Simulation summary

Cu3Au-type PtCu3, in the PtNi3 lattice by DFT-PBEsol => electronic density of states near the Fermi level (within about 0.2 eV) 0.448 states/eV per atom
VSnSe4 [#156] by DFT (LDA) => electronic density of states near the Fermi level (within about 0.2 eV) 0.441 states/eV per atom, DOS spin polarization near E_F 65.62 %, largest single-site spin moment (m_max) 1.179 Bohr magnetons
Ta2Nb2CN3 [Cm], +3% uniaxial strain along [100], other dimensions held by DFT-PBE => electronic density of states near the Fermi level (within about 0.2 eV) 0.352 states/eV per atom, E(ε) − E(0) 12.91 meV per atom, uniaxial tensile stress (negative in compression) 12.28 GPa
BaSrNb2O6 [#123], under biaxial strain of +3% in the (100) plane by DFT-PBE => electronic density of states near the Fermi level (within about 0.2 eV) 0.281 states/eV per atom, mean biaxial stress (tension positive) 9.669 GPa
rock-salt ScP [Fm-3m] by rSCAN => electronic density of states near the Fermi level (within about 0.2 eV) 0.107 states/eV per atom
KYAg8 [#12], under biaxial strain of -4.5% in the (001) plane by DFT-PBE => electronic density of states near the Fermi level (within about 0.2 eV) 0.370 states/eV per atom, mean biaxial stress (tension positive) -1.376 GPa
PtPdGeSi [#11] by DFT-PBEsol => electronic density of states near the Fermi level (within about 0.2 eV) 0.279 states/eV per atom
ordered Hf0.5Ti0.5N [#123], under biaxial strain of +1% in the (100) plane by DFT-PBE => electronic density of states near the Fermi level (within about 0.2 eV) 0.410 states/eV per atom, average Fermi velocity 7.347 10⁵ m/s
NbNBr [#31] by DFT-r2SCAN => electronic density of states near the Fermi level (within about 0.2 eV) 0.420 states/eV per atom
MoP [P-6m2], -2% biaxial strain in the (0001) plane by WC => electronic density of states near the Fermi level (within about 0.2 eV) 0.355 states/eV per atom, average Fermi velocity 6.717 10⁵ m/s, E(ε) − E(0) 14.62 meV per atom, mean biaxial stress (tension positive) -8.241 GPa
Pt3Ag [#65] by DFT-PBEsol => electronic density of states near the Fermi level (within about 0.2 eV) 0.883 states/eV per atom
ZrCoAuIn [#99] by DFT-PBEsol => electronic density of states near the Fermi level (within about 0.2 eV) 0.634 states/eV per atom, average Fermi velocity 3.547 10⁵ m/s
W2MoCrN4 [#164], -3% uniaxial strain parallel to [0001] by r2SCAN+rVV10 (remark: doubtful: the average over energy may be far from the value at the Fermi level itself, and can even change the other way) => electronic density of states near the Fermi level (within about 0.2 eV) 0.428 states/eV per atom
AlBAs2 [#164] by PBE+D3(BJ) => electronic density of states near the Fermi level (within about 0.2 eV) 0.343 states/eV per atom
TaAl [P4/mmm], +1% uniaxial strain along [001] by DFT-PBE (remark: doubtful) => electronic density of states near the Fermi level (within about 0.2 eV) 0.352 states/eV per atom
hcp Re [P63/mmc] by DFT-r2SCAN => electronic density of states near the Fermi level (within about 0.2 eV) 0.802 states/eV per atom, average Fermi velocity 5.713 10⁵ m/s, melting temperature T_m 2685 K; vs measured: melting point = 3186 °C (hcp)
PtNi3Al4 [#6] by DFT-PBE => electronic density of states near the Fermi level (within about 0.2 eV) 0.354 states/eV per atom
ordered W0.5Mo0.5C [#25], -1.6% uniaxial strain parallel to [010] by DFT-PBEsol => electronic density of states near the Fermi level (within about 0.2 eV) 0.180 states/eV per atom, average Fermi velocity 5.294 10⁵ m/s, E(ε) − E(0) 5.314 meV per atom, uniaxial tensile stress (negative in compression) -10.08 GPa
ScTaSe2Te2 [P3m1], -1% uniaxial strain along [11-20] by PBE+D3(BJ) (remark: doubtful: the k-mesh, or the interpolation on it, may be too coarse) => electronic density of states near the Fermi level (within about 0.2 eV) 0.644 states/eV per atom
Ag3In3Sn2 [Pmm2] by DFT-PBE => electronic density of states near the Fermi level (within about 0.2 eV) 0.366 states/eV per atom
NiAs-type molybdenum mononitride, +2% uniaxial strain parallel to [1-100] by DFT-r2SCAN (remark: doubtful: the k-mesh, or the interpolation on it, may be too coarse) => electronic density of states near the Fermi level (within about 0.2 eV) 0.459 states/eV per atom, average Fermi velocity 7.027 10⁵ m/s
Zr2CN [P-3m1] by DFT-PBE => electronic density of states near the Fermi level (within about 0.2 eV) 0.337 states/eV per atom, average Fermi velocity 4.867 10⁵ m/s
ordered K0.5Na1.5Ga3 [#107], 4.5 GPa by DFT (LDA) => electronic density of states near the Fermi level (within about 0.2 eV) 0.068 states/eV per atom
1T-titanium diselenide by DFT (LDA) => electronic density of states near the Fermi level (within about 0.2 eV) 0.329 states/eV per atom, average Fermi velocity 4.531 10⁵ m/s, polycrystalline shear modulus in the Voigt-Reuss-Hill approximation 33.05 GPa, VRH Young's modulus 81.44 GPa, second-order elastic constant C11 127.9 GPa, second-order elastic constant C12 29.21 GPa; vs measured: C11 = 120 GPa, C12 = 42 GPa
Cu (copper) [#225] by DFT-PBE => electronic density of states near the Fermi level (within about 0.2 eV) 0.307 states/eV per atom, average Fermi velocity 10.77 10⁵ m/s, polycrystalline shear modulus in the Voigt-Reuss-Hill approximation 52.28 GPa, VRH Young's modulus 139.4 GPa, second-order elastic constant C11 175.2 GPa, second-order elastic constant C12 121.0 GPa; vs measured: shear modulus = 48.3 GPa (293 K, isotropic aggregate), Young's modulus = 129.8 GPa (fcc), C11 = 171 GPa (single crystal, 298 K), C12 = 121.4 GPa (single crystal, 300 K)
Co3PdB2 [Fmm2], +3% uniaxial strain along [001] by DFT-r2SCAN => electronic density of states near the Fermi level (within about 0.2 eV) 0.703 states/eV per atom, DOS spin polarization near E_F -70.20 %, largest single-site spin moment (m_max) 1.498 Bohr magnetons
monoclinic Cr3Se4, [010] axis strained by +2%, remaining dimensions unchanged by DFT-PBE => electronic density of states near the Fermi level (within about 0.2 eV) 0.321 states/eV per atom, DOS spin polarization near E_F 91.71 %, largest single-site spin moment (m_max) 3.402 Bohr magnetons, E(ε) − E(0) 2.654 meV per atom, uniaxial tensile stress (negative in compression) 2.221 GPa; vs measured: unstrained Cr3Se4 (C2/m): ordered moment = 4 μB (for Cr, 4.2 K, Cr I site)
cubic PbMoO3, 2 GPa by DFT-PBE => electronic density of states near the Fermi level (within about 0.2 eV) 0.397 states/eV per atom
Fe2PtNi2 [I4mm] by DFT-PBEsol (remark: doubtful) => electronic density of states near the Fermi level (within about 0.2 eV) 0.726 states/eV per atom, DOS spin polarization near E_F -45.13 %
rutile palladium dioxide, 8 GPa by revPBE => electronic density of states near the Fermi level (within about 0.2 eV) 0.765 states/eV per atom
Fe3Co3Si2 [#160], under biaxial strain of -1% in the (0001) plane by BLYP => electronic density of states near the Fermi level (within about 0.2 eV) 0.527 states/eV per atom, DOS spin polarization near E_F -20.04 %, largest single-site spin moment (m_max) 2.697 Bohr magnetons
HfWC2 [#166] by DFT-PBE => electronic density of states near the Fermi level (within about 0.2 eV) 0.282 states/eV per atom, average Fermi velocity 6.063 10⁵ m/s